Simulation summary

We ran r²SCAN on In16TaTi47 (space group Cm) and found that its cell volume per atom is 18.3 Å^3/atom.
We ran r²SCANh on Cu5LiS42Si6Y18 (space group R3) and found that its cell volume per atom is 20.1 Å^3/atom.
We ran r²SCAN on O7SnTi3 (space group P2_1/m) and found that its cell volume per atom is 12.0 Å^3/atom.
We ran r²SCAN on monoclinic Mo9O26 (space group P2/c) and found that its cell volume per atom is 14.3 Å^3/atom. Measurements on Mo9O26 (P2/c) find a volume of 13.86 Å³/atom (diffraction).
When SiAs (silicon arsenide) (space group P6_3/mmc) is calculated with r²SCAN+rVV10, the cell volume per atom is 22.9 Å^3/atom.
When BeTe2Zn (space group I-42d) is calculated with r²SCAN, the cell volume per atom is 25.5 Å^3/atom.
We ran r²SCAN on CaMg6Zn2 (space group P4/mmm) and found that its cell volume per atom is 22.5 Å^3/atom.
We ran r²SCANh on Y17Ir6SbO36 (space group P1) and found that its cell volume per atom is 13.4 Å^3/atom.
When ordered InTe0.5S2.5 (space group P1) is calculated with r²SCAN, the cell volume per atom is 29.0 Å^3/atom.
When LaN5Si3 (space group P2_12_12_1) is calculated with r²SCAN+rVV10, the cell volume per atom is 11.8 Å^3/atom.
When post-perovskite IrNaO3 is calculated with r²SCAN+rVV10, the cell volume per atom is 11.0 Å^3/atom.
When Cs7BaPd4I24 (space group Fmm2) is calculated with HSEsol, the cell volume per atom is 39.8 Å^3/atom.
When Ge3PbSe4 (space group Pm) is calculated with r²SCAN, the cell volume per atom is 25.8 Å^3/atom.
We ran HSE on Li3O19Ta7 (space group P6_3/m) and found that its cell volume per atom is 11.5 Å^3/atom.
When C2Nb5 (space group C2/c) is calculated with r²SCAN, the cell volume per atom is 14.8 Å^3/atom.
When Pb3SnS4 (space group Pm-3m) is calculated with r²SCAN+rVV10, the cell volume per atom is 25.8 Å^3/atom.
We ran r²SCAN on AlCu2InSe4 (space group I-4) and found that its cell volume per atom is 23.0 Å^3/atom.
When Fe3Rh4Ge (space group Im-3m) is calculated with r²SCAN, the cell volume per atom is 13.3 Å^3/atom.
We ran r²SCAN on PdSe2Sn (space group Pmn2_1) and found that its cell volume per atom is 22.1 Å^3/atom.
We ran r²SCAN+rVV10 on Sc2TiN3 (space group I4/mmm) and found that its cell volume per atom is 10.6 Å^3/atom.
When Ca3UO6 (tricalcium uranate) (space group R-3) is calculated with r²SCAN, the cell volume per atom is 15.2 Å^3/atom. In the lab, Ca3UO6 (P21) shows a volume of 14.16 Å³/atom (diffraction).
When Ag2MgSe4Si (space group Pc) is calculated with r²SCAN, the cell volume per atom is 25.2 Å^3/atom.
When C3MoTa2 (space group Immm) is calculated with r²SCAN, the cell volume per atom is 10.9 Å^3/atom.
When F48K8Li8Pb7Rh (space group C2) is calculated with PBE0, the cell volume per atom is 16.6 Å^3/atom.
We ran r²SCAN+rVV10 on ScTi (space group Pbcm) and found that its cell volume per atom is 21.3 Å^3/atom.
When pyrite-type CdS2 (space group Pa-3) is calculated with r²SCAN+rVV10, the cell volume per atom is 21.0 Å^3/atom.
When MnVOF5·4H2O (space group P2_1) is calculated with r²SCAN+U+rVV10, the cell volume per atom is 9.1 Å^3/atom.
When ordered Mg0.75Zn0.25Se (space group Pmn2_1) is calculated with r²SCAN+rVV10, the cell volume per atom is 25.1 Å^3/atom.
We ran r²SCAN+rVV10 on CuNb3O8 (space group P2_1/c) and found that its cell volume per atom is 11.4 Å^3/atom. In the lab, CuNb3O8 (P21/c) shows a volume of 11.67 Å³/atom (diffraction).
When Ta2B (ditantalum boride) (space group I4/m) is calculated with r²SCAN, the cell volume per atom is 13.6 Å^3/atom. Experiment gives Ta2B (I4/mcm) a volume of 13.56 Å³/atom (diffraction).
We ran r²SCAN+rVV10 on BiTi7 (space group I4/mmm) and found that its cell volume per atom is 18.1 Å^3/atom.
We ran r²SCAN on MnSi2 (manganese disilicide) (space group I4/mmm) and found that its cell volume per atom is 11.6 Å^3/atom.